MS2 gives Ti3TlC in Pm-3m a mean density of states in a window of roughly ±0.2 eV centred on E_F of 0.753 states/eV per atom. SCAN predicts that CsCl-type AuTi has a mean density of states in a window of roughly ±0.2 eV centred on E_F of 0.674 states/eV per atom, a spin polarisation of the electronic states near the Fermi level of 11.62 % and a max. atomic spin moment m_s of 0.684 μB. Experimentally, AuTi (orthorhombic Pmma) has an ordered moment of 0.15 μB (for Ti, neutron diffraction). PBE+D3(BJ) predicts that NbS₂Se₂W in No. 156 (+0.8% isotropic strain within the (0001) plane) has a mean density of states in a window of roughly ±0.2 eV centred on E_F of 0.473 states/eV per atom. GGA-PBEsol predicts that InMgNi₂ in No. 225 (constrained to the MgAg₂In lattice) has a mean density of states in a window of roughly ±0.2 eV centred on E_F of 0.772 states/eV per atom, an average electron speed at the Fermi level of 4.829 10⁵ m/s, a max. atomic spin moment m_s of 0.000 μB, a Drude ħω_p (rms average over x, y and z) of 5.590 eV and an orientation-averaged ρλ product of 8.800 10⁻¹⁶ Ω m². r²SCAN+rVV10 predicts that CPb₂Si in No. 187 has a mean density of states in a window of roughly ±0.2 eV centred on E_F of 0.678 states/eV per atom and an average electron speed at the Fermi level of 4.077 10⁵ m/s. GGA-PBE predicts that FeMnNi₃Pd₃ in No. 99 (-0.5% isotropic strain within the (001) plane) has a mean density of states in a window of roughly ±0.2 eV centred on E_F of 0.679 states/eV per atom, a spin polarisation of the electronic states near the Fermi level of -37.26 % and a max. atomic spin moment m_s of 3.671 μB. r²SCAN gives NiV2S4 in C2/m a mean density of states in a window of roughly ±0.2 eV centred on E_F of 0.699 states/eV per atom. r²SCAN predicts that B₂Re in No. 59 has a mean density of states in a window of roughly ±0.2 eV centred on E_F of 0.273 states/eV per atom and a melting temperature of 2370 K. As measured, B2Re (phase not stated) has a melting point of 2400 °C (congruent, approximate). LDA gives Ag₃Hg₂Zr₃ in No. 25 a mean density of states in a window of roughly ±0.2 eV centred on E_F of 0.613 states/eV per atom. PBE+D3(BJ) gives MgSb₂Sn in No. 160 (remark: doubtful) a mean density of states in a window of roughly ±0.2 eV centred on E_F of 0.141 states/eV per atom. PW91 predicts that HfN₃TiZr in No. 156 ((0001)-plane biaxial strain: +1.5%, cell clamped out of plane) has a mean density of states in a window of roughly ±0.2 eV centred on E_F of 0.369 states/eV per atom. GGA-PBEsol gives CoFe₃Mn₃ in No. 8 (-0.5% isotropic strain within the (100) plane) (remark: doubtful) a mean density of states in a window of roughly ±0.2 eV centred on E_F of 1.531 states/eV per atom, a strain energy per atom of 0.776 meV per atom and an average in-plane stress (σ_xx + σ_yy)/2 (tensile > 0) of -2.508 GPa. GGA-PBE gives Sr2RuNbO6 in I4/m (+1.5% biaxial strain in the (001) plane) a mean density of states in a window of roughly ±0.2 eV centred on E_F of 0.358 states/eV per atom, a spin polarisation of the electronic states near the Fermi level of -59.53 % and a max. atomic spin moment m_s of 0.619 μB. PBE+D3(BJ) gives Bi₂I₃P₃Sb₂ in No. 8 (-1% isotropic strain within the (001) plane) a mean density of states in a window of roughly ±0.2 eV centred on E_F of 0.311 states/eV per atom, a strain energy per atom of 0.969 meV per atom and an average in-plane stress (σ_xx + σ_yy)/2 (tensile > 0) of -0.548 GPa. LAK gives Co₇Ni in No. 25 a mean density of states in a window of roughly ±0.2 eV centred on E_F of 0.701 states/eV per atom, a spin polarisation of the electronic states near the Fermi level of -69.47 % and a max. atomic spin moment m_s of 1.901 μB. revPBE predicts that Fe3Co2Mn in P-3m1 (+1% biaxial strain in the (0001) plane) has a mean density of states in a window of roughly ±0.2 eV centred on E_F of 0.858 states/eV per atom, a spin polarisation of the electronic states near the Fermi level of 37.97 % and a max. atomic spin moment m_s of 2.608 μB. GGA-PBE predicts that LiBe2SiGe in P4/nmm has a mean density of states in a window of roughly ±0.2 eV centred on E_F of 0.214 states/eV per atom. GGA-PBE gives Ga₂LiPd in No. 225 (+2.4% isotropic strain within the (001) plane) a mean density of states in a window of roughly ±0.2 eV centred on E_F of 0.272 states/eV per atom, an average electron speed at the Fermi level of 9.812 10⁵ m/s, a strain energy per atom of 3.275 meV per atom and an average in-plane stress (σ_xx + σ_yy)/2 (tensile > 0) of 1.280 GPa. LAK predicts that Ge₂HfSn in No. 115 (remark: doubtful) has a mean density of states in a window of roughly ±0.2 eV centred on E_F of 0.050 states/eV per atom. GGA-PBE predicts that PtSeTe in No. 156 (uniaxial strain ε = +1.2% along [112̄0]) has a mean density of states in a window of roughly ±0.2 eV centred on E_F of 0.314 states/eV per atom, a strain energy per atom of 1.156 meV per atom and a uniaxial stress (tension positive) of 1.264 GPa. r²SCAN+rVV10 gives Al₂CoNi in No. 4 (pressure: 6 GPa) a mean density of states in a window of roughly ±0.2 eV centred on E_F of 0.714 states/eV per atom. r²SCAN predicts that AuCoIn₂Sn₆ in No. 5 (remark: doubtful) has a mean density of states in a window of roughly ±0.2 eV centred on E_F of 0.405 states/eV per atom. GGA-PBE predicts that Ag2In in Cm (-2.4% biaxial strain in the (001) plane) has a mean density of states in a window of roughly ±0.2 eV centred on E_F of 0.283 states/eV per atom, a strain energy per atom of 7.232 meV per atom and an average in-plane stress (σ_xx + σ_yy)/2 (tensile > 0) of -2.476 GPa. GGA-PBE gives Bi₂Hg₃ in No. 164 (constrained to the Au₃Bi₂ lattice) a mean density of states in a window of roughly ±0.2 eV centred on E_F of 0.405 states/eV per atom.